Simulation summary

tetragonal AlNi2Nb in P4/mmm, tetragonal by PET-OMat-S (machine-learned potential) => bulk modulus B 173 GPa
MgV2O5 in Cmcm by DFT-PBEsol => atomic volume 13 Å³/atom
hexagonal HfSSe in P63mc, hexagonal, +1.5% [1-100] uniaxial strain by QSGW => calculated minimum direct band gap 2.741 eV
rhombohedral Ga2Bi2BaO7 in R32, rhombohedral by SCAN+rVV10 => calculated minimum direct band gap 3.680 eV
low-temperature monoclinic barium bismuth oxide in P21/c, monoclinic by MACE-MPA-0 (machine-learned potential) => atomic volume 17 Å³/atom [expt.: volume 16.36 Å³/atom (diffraction)]
monoclinic SnCaAs2O8 in C2/m, monoclinic by DFT (r2SCAN) => bulk modulus B 65 GPa
orthorhombic In2PdNi in Pmm2, orthorhombic, (001)-plane biaxial strain: -1% by DFT (r2SCAN) => distance from nickel to the furthest atom in its first coordination sphere 3.194 Å, ε⊥ (normal to the (001) plane) 1.029 %
monoclinic Nb2CaS6 in C2/m, monoclinic, -1% [100] uniaxial strain by SCAN => calculated energy gap 1.2 eV
tetragonal Ta7BaO9 in P4/mmm, tetragonal by PET-OMAD-S (machine-learned potential) => frequency of the lowest Γ-point optical mode (negative values denote imaginary frequencies) 69.53 cm-1
monoclinic LaZnSrBaTe4 in P2/m, monoclinic by MS0 => density of electronic states g(E) within roughly 0.2 eV on either side of the Fermi level 0.528 states/eV per atom
InAlS3 in P63/mmc by DFT (r2SCAN) => average electron effective mass 0.19 m_0
cubic Pt15Mn in Pm-3m, cubic by DFT (r2SCAN) => density 20.00 g/cc, avg. NN distance rNN 2.709 Å, unit cell dimension a 6.278 Å, average distance from the Pt site to its 8 nearest neighbors 2.720 Å
fluorite-type platinum dialuminide in Fm-3m, cubic, -1% [111] uniaxial strain by MACE-MPA-0 (machine-learned potential) => strain energy 0.688 meV per atom, stress along the uniaxial loading direction (positive for tension) -1.272 GPa
Pb2CPNIBr in Pm by MACE-MPA-0 (machine-learned potential) => frequency of the lowest Γ-point optical mode (negative values denote imaginary frequencies) 17.59 cm-1
rhombohedral BaIn2CaCl6 in R3, rhombohedral, at the lattice parameters of CaIn2PbCl6 by DFT (LDA) => average electron effective mass 0.90 m_0
trigonal Sn3Au3NiIn2 in P3m1, trigonal by r²SCAN+rVV10 => ΔEf -0.1 eV/atom
MoAl4 in I4/m by hybrid DFT (HSE06) => density of electronic states g(E) within roughly 0.2 eV on either side of the Fermi level 0.390 states/eV per atom
tetragonal GaIn3Pt4Ba2 in P-4m2, tetragonal by DFT-PBEsol => calculated energy gap 0.0 eV
SrB6 in Pm-3m by DFT-PBEsol => bulk modulus B 152 GPa
orthorhombic-I hafnium dioxide in Pbca, orthorhombic, +2% strain along [100], no Poisson relaxation by hybrid DFT (HSE06) => calculated minimum direct band gap 6.042 eV [expt.: unstrained HfO2 (phase not stated): smallest direct gap 5.9 eV]
monoclinic Si2H4O2SSe in Pc, monoclinic, at a pressure of 2 GPa by HSE06+D3 => calculated minimum direct band gap 4.596 eV, reciprocal of the direction-averaged inverse hole effective mass 2.302 m_0
orthorhombic CFN in Pmmn, orthorhombic by r²SCAN-L => calculated energy gap 5.6 eV
monoclinic Pt10NbTi in C2/m, monoclinic by SevenNet-l3i5 (machine-learned potential) => G_Hill 59.26 GPa, Young's modulus E in the Hill approximation 163.8 GPa, Poisson's ratio from the Hill-averaged bulk and shear moduli 0.382, vL (polycrystal) 4.107 km s⁻¹, aggregate shear-wave velocity VS 1.795 km s⁻¹, Debye temperature from elastic wave velocities 240.8 K
tetragonal manganese distannide in I4/mcm, tetragonal, (110)-plane biaxial strain: +1.2% by DFT (r2SCAN) => ε⊥ (normal to the (110) plane) -0.837 %